PET-OMat-S (machine-learned potential) gives NiSrGeN (space group P4/nmm) a volume of 16.7 Å³ per atom. HSE predicts that GaAlLi₂Se₄ (space group P4̄2m) has a volume of 23.0 Å³ per atom. GGA-PBEsol gives BiAlPt₂Zr₂ (space group I4̄2d) a volume of 21.0 Å³ per atom. When VScO4 (I41/amd) is measured, the volume is 11.72 Å³/atom (diffraction). r²SCAN gives scheelite-type VScO₄ (space group I4₁/a) a volume of 10.4 Å³ per atom. In the lab, AgAlSe2 (I-42d) shows a volume of 23.83 Å³/atom (diffraction). PET-OMAD-S (machine-learned potential) predicts that AgAlSe2 (space group Pna21) has a volume of 24.1 Å³ per atom. r²SCAN predicts that TiVMoCo (space group P4mm) has a volume of 13.7 Å³ per atom. GGA-PBEsol gives Mg4Zr4Cu3AgIn4 (space group P-43m) a volume of 18.9 Å³ per atom. GGA-PBEsol predicts that Al₅Ni₄Ti (space group P4/mmm) has a volume of 12.5 Å³ per atom. MACE-MPA-0 (machine-learned potential) predicts that NiMnRh₄Se₁₂ (space group P1̄) has a volume of 19.6 Å³ per atom. GGA-PBEsol gives AuZn₅Rh₄Y₆ (space group Amm2) a volume of 19.8 Å³ per atom. MACE-MPA-0 (machine-learned potential) gives Y2FeAl2Ga4 (space group I4/mmm) a volume of 18.2 Å³ per atom. PET-OMAD-S (machine-learned potential) predicts that GaMo₄GeC₂ (space group P6̄m2) has a volume of 13.0 Å³ per atom. r²SCAN gives Sn₅Si (space group Cmc2₁) a volume of 35.1 Å³ per atom. GGA-PBEsol gives NbHf₃C₂Si₂ (space group P3m1) a volume of 14.7 Å³ per atom. r2SCAN+rVV10 predicts that NiCoTi₂Si₂ (space group Pmc2₁) has a volume of 12.8 Å³ per atom. r²SCAN gives Sn₆AuPd₃ (space group R3̄m) a volume of 22.2 Å³ per atom. r2SCAN+rVV10 gives HgAg₂GeSe₂Te₂ (space group Fmm2) a volume of 28.9 Å³ per atom. HSE predicts that Cu₂LiNa₂FrP₂ (space group C2/m) has a volume of 24.8 Å³ per atom. MACE-MPA-0 (machine-learned potential) gives PtNiCo₈Ir₂ (space group C2) a volume of 12.2 Å³ per atom. HSE predicts that Ca₆S₅ (space group C2/m) has a volume of 25.0 Å³ per atom. Experiment gives CuGaO2 (R-3m) a volume of 11.32 Å³/atom (diffraction). r²SCAN gives CuGaO2 (space group Cmcm) a volume of 11.0 Å³ per atom. HSE gives InZnCsP₂ (space group C2/m) a volume of 28.7 Å³ per atom. HSE gives AgIn (space group Pmma) a volume of 20.7 Å³ per atom. r²SCAN gives Zn₆Zr₅Y (space group Immm) a volume of 18.9 Å³ per atom.